Calculated properties

compound & symmetry & case & lab value & theory & remark & result \\
\hline
BaTi2Cr2O9 & Pmmn & - & - & r2SCAN meta-GGA & - & largest spin moment on one atom 2.170 μB \\
Hf2CSi & R-3m & - & - & DFT (PBE) & - & lattice constant a 3.297 Å; lattice constant c 19.92 Å; density 10.55 g/cm³; mean distance to the nearest neighbour 2.414 Å; shortest distance from Hf to its first shell of neighbours 2.285 Å; longest distance from Hf to its first shell of neighbours 2.285 Å \\
ordered Hf0.5Ti0.5VSi4 & Cm & - & - & DFT (PBE) & - & density of states within about 0.4 eV of the Fermi level 0.466 states/eV per atom \\
HfTi2VO8 & Pmmm & [010], [001] shear strain component = +5.4% & - & DFT (PBE) & - & largest spin moment on one atom 0.829 μB; energy relative to the unstrained cell 4.478 meV/atom; shear stress 2.430 GPa \\
PbGe5C6 & P3m1 & - & - & PBEsol+D3 & doubtful: it includes the strain energy of another functional's geometry & energy of formation 0.7 eV per atom \\
ZrSnSe4 & - & nanosheet, in-plane uniaxial ε = +0.5%, ⊥ shortest lattice translation & - & DFT (PBEsol) & - & transverse strain in the plane -0.112 % \\
SnWO5 & I4mm & in the unit cell of TiWO5 & - & r2SCAN meta-GGA & doubtful & mean electron mass 1.09 electron masses \\
LiFeSb2O7 & C2 & - & - & r2SCAN meta-GGA & - & net moment 0.0 μB per atom \\
ordered Mg0.5Cd0.5Sc2Al & R-3m & - & - & revPBE & - & density of states within about 0.2 eV of the Fermi level 0.690 states/eV per atom \\
SeMoO6 & P4/mmm & - & - & DFT-LDA & without LO-TO splitting & top optical phonon 737 cm⁻¹ \\
demicheleite-(Cl) (bismuth sulfochloride) & - & +1% (001) biaxial strain & unstrained BiSCl (SbSI type, Pnma): band gap = 1.89 eV & PBE0@PBE & - & computed band gap 3.1 eV \\
Ge2BiSbTe5 & R3m & - & - & optB88-vdW & without LO-TO splitting & top optical phonon 179 cm⁻¹ \\
Zr2TiSnS8 & C2/m & C2/m configuration, 33% heteroatomic pairs & - & PET-OMat-S+D3(BJ) (machine-learned potential) & - & energy relative to the C2/m order with 67% unlike pairs -21.07 meV/atom \\
iron(II) sulfide & R-3m & - & FeS (P-62c): volume = 15.09 Å³/atom (diffraction) & DFT-LDA & - & volume 13 Å³ per atom \\
ordered Sn0.25Si0.75O2 & C2/m & in the unit cell of GeSi3O8 & - & DFT (PBEsol) & - & mean distance to the nearest neighbour 1.765 Å; mean distance from the Sn site to its 6 nearest neighbours 1.969 Å \\
ordered W0.25Mo0.75S1.5Se0.5 & Cm & - & - & PET-OMat-S+D3(BJ) (machine-learned potential) & without LO-TO splitting & top optical phonon 447 cm⁻¹ \\